DFT results

SOGGA gives a Cd_Au center in AuRu2Y3 in P4/mmm (1 in 4) an electronic density of states near the Fermi level (within about 0.4 eV) of 0.554 states/eV per atom.
HSE06 hybrid DFT predicts that CuBS2 in I-42d has a theoretical width of the largest electronic gap close to E_F of 2.789 eV and a theoretical energy gap between occupied and unoccupied states of 2.789 eV. As measured, it has a band gap of 3.61 eV (powder, UV-Vis diffuse reflectance).
r2SCAN meta-GGA gives a neutral H_i center in RuCa6O8 in I4/mmm (30-atom cell) (remark: doubtful: the average over energy may be far from the value at the Fermi level itself, and can even change the other way) an electronic density of states near the Fermi level (within about 0.4 eV) of 0.117 states/eV per atom and a spin polarization near the Fermi level of -84.76 %.
r2SCAN meta-GGA predicts that a neutral Al_Sc center in Al6ZrSc2 in P6/mmm (54-atom cell) has a mean radial displacement of the defect's first coordination shell (positive outward) of -0.066 Å and a maximum host-atom displacement Δr_max of 0.154 Å.
HSE06 hybrid DFT predicts that PtCs2H4(100) in P4_2/mnm (6.1 Å film) has an extent of the slab's atomic coordinates along the surface normal of 4.999 Å and a shortest interatomic distance of 1.640 Å.
rVV10 gives a 2D form of YSiTe3 in P-31m (3 layers) a theoretical bandgap energy of 0.8 eV.
SevenNet-l3i5 (machine-learned potential) predicts that Ag6Au2Mn in C2/m has an atomic volume of 18 Å^3/atom.
HSE06 hybrid DFT gives AlZn2Pd6La3(10-10) in P-3m1 (14.7 Å film) a theoretical bandgap energy of 0.0 eV.
PET-OMat-S (machine-learned potential) predicts that PbMg2S3 in P-3m1 has an E_f of -1.1 eV per atom.
MACE-MPA-0 (machine-learned potential) gives Li8SrCaBi4 in P2/m an isotropic aggregate V_S of 2.102 km s⁻¹ and a Debye temperature (elastic) of 239.7 K.
DFT (PBEsol) gives CuHf6As2(10-10) in P-62m (19.0 Å film) an electronic density of states near the Fermi level (within about 0.2 eV) of 0.821 states/eV per atom.
vdW-DF-cx predicts that a thin film exposing the (100) face of InPd2Ti2 (about 11 Å thick (on the ordered crystal's own axes)) (remark: doubtful: the cells may be in different spin or electronic states, so their differences needn't come from the stated change) has an electronic density of states near the Fermi level (within about 0.2 eV) of 1.200 states/eV per atom.
MACE-MPA-0 (machine-learned potential) predicts that a Sn_Bi center in BiCuCa in P4/nmm (1 in 8) has an energy of substitution of -0.1 eV.
r2SCAN meta-GGA gives an In_Al center (7-fold site) in Al7La3Mg2 in R-3m (1 in 28) an energy of substitution of 0.0 eV.
r2SCAN meta-GGA gives RhRuZrHf(110) in F-43m (4.6 Å film) a mean nearest-neighbor separation of 2.639 Å, an extent of the slab's atomic coordinates along the surface normal of 2.351 Å and a shortest interatomic distance of 2.631 Å.
PBEsol+DMFT predicts that NiPt5 in Pm has a largest persistent d-electron local moment in the paramagnet of 0.544 μB, a largest equal-time local magnetic moment of any d shell of 1.061 μB and a quasiparticle mass renormalization of 1.339.
MACE-MPA-0 (machine-learned potential) gives orthorhombic RuB2 an atomic volume of 9 Å^3/atom. Measurements on RuB2 (Pmmn) find a volume of 8.97 Å³/atom (diffraction).
MACE-MPA-0 (machine-learned potential) gives Ir6Zr2B in Fm-3m an E_f of -0.8 eV per atom.
DFT (PBEsol) predicts that a thin film exposing the (010) face of Ru2LaB2 (about 9 Å thick) has an E_vac − E_F of 4.0 eV.
DFT (PBEsol) gives PtTa in Pmma an atomic volume of 16 Å^3/atom.
r2SCAN meta-GGA predicts that LaMg2Si2 in I4/mmm has an electronic density of states near the Fermi level (within about 0.4 eV) of 0.415 states/eV per atom.
HSEsol predicts that an As_N center (site 4 of 4) in W3Nb4C3N4 in P3m1 (8.33% As) has an electronic density of states near the Fermi level (within about 0.4 eV) of 0.149 states/eV per atom.
optB88-vdW gives Al3CuNb2 in P6_3/mmc an elastic tensor component C33 of 295.3 GPa, an elastic tensor component C44 of 95.96 GPa and a ν (Hill average) of 0.220.
mBEEF gives the (101) surface of BaMg2Bi2 in I4/mmm (13.2 Å film) a theoretical direct gap E_g,dir of 0.845 eV.